- InPtZr6 [Pm-3]: PET-MAD-S 1.6 (machine-learned potential) V/N 21 Å^3/atom
- C4HgMgN4S4 [I-4]: DFT-r2SCAN V/N 20 Å^3/atom
- PtS6Zr2 [P-3m1]: HSE06+D3 V/N 22 Å^3/atom
- AsIn5P3Sb [Cm], +1.5% biaxial strain in the (001) plane: PET-MAD-S 1.6 (machine-learned potential) V/N 28 Å^3/atom
- Ag2PdPt3S6 [C2/m]: r2SCAN+SOC V/N 19 Å^3/atom
- TeZn [F-43m], -2.4% uniaxial strain along [110]: DFT-PBEsol V/N 28 Å^3/atom; vs observed: unstrained TeZn (F-43m): volume = 28.22 Å³/atom (diffraction)
- Ba2BeN2 [I4/mmm]: PET-OMat-S (machine-learned potential) V/N 21 Å^3/atom
- O4Tl2W [I-42m]: DFT-PBEsol V/N 26 Å^3/atom
- AlHf2Rh6Sc3 [Immm], -2.4% biaxial strain in the (010) plane: DFT-HSE06 V/N 16 Å^3/atom
- AlAsInP [Cm]: PET-OMat-S (machine-learned potential) V/N 25 Å^3/atom
- CsLi2Sb [R-3m]: DFT-HSE06 V/N 32 Å^3/atom
- BaSe3Zr [Cmmm]: r2SCAN+D3(BJ) V/N 29 Å^3/atom
- γ-AlNaO2: DFT-PBEsol V/N 13 Å^3/atom
- BaPtSiZn2 [I4mm]: PET-OMat-S (machine-learned potential) V/N 21 Å^3/atom
- Si [Ia-3], at 1.5 GPa: WC V/N 18 Å^3/atom; vs observed: Si (Ia-3) at ambient pressure: volume = 18.26 Å³/atom (diffraction)
- BaMg5P4 [P-3m1]: DFT-PBEsol V/N 22 Å^3/atom
- CsI3Pb [I4/mcm]: PET-OMAD-S (machine-learned potential) V/N 47 Å^3/atom; vs observed: CsI3Pb (Pnma): volume = 44.39 Å³/atom (293 K, diffraction)
- Al4As4InSb [Imm2], +1.5% biaxial strain in the (001) plane: DFT-r2SCAN V/N 26 Å^3/atom
- Al3B2P4Sb [R3m]: MACE-MPA-0 (machine-learned potential) V/N 18 Å^3/atom
- Ag5BrI4 [I4/mmm], -1% biaxial strain in the (110) plane: CHGNet 0.3.0+D3(BJ) (machine-learned potential) V/N 27 Å^3/atom
- GeN4Si3 [Pm]: DFT-PBEsol V/N 13 Å^3/atom
- Cu2ORb2Se [Amm2]: r2SCAN+D3(BJ) V/N 27 Å^3/atom
- CuIr2La2 [Immm]: DFT-r2SCAN V/N 21 Å^3/atom
- TiSiC2 [P63mc]: DFT-r2SCAN V/N 12 Å^3/atom
- Y2Ag2Sn [P2/m]: HISS V/N 24 Å^3/atom
- CoGe2IrY [I-4m2]: HISS V/N 16 Å^3/atom
- Zr3Zn [Pm-3m]: DFT (LDA) V/N 19 Å^3/atom
- HfNb3Se6 [R-3]: DFT (LDA) V/N 22 Å^3/atom
- cubic N4Si3: PBEsol+D3(BJ) V/N 8 Å^3/atom; vs observed: N4Si3 (P63/m): volume = 10.40 Å³/atom (295 K, diffraction)
- NbRh [P2/m]: DFT-r2SCAN V/N 16 Å^3/atom; vs observed: NbRh (P4/mmm): volume = 15.38 Å³/atom (diffraction)
- AlF6Sr [Fm-3m]: HSEsol V/N 18 Å^3/atom
- C4SiTiV2 [P3m1]: GFN1-xTB (tight binding) V/N 11 Å^3/atom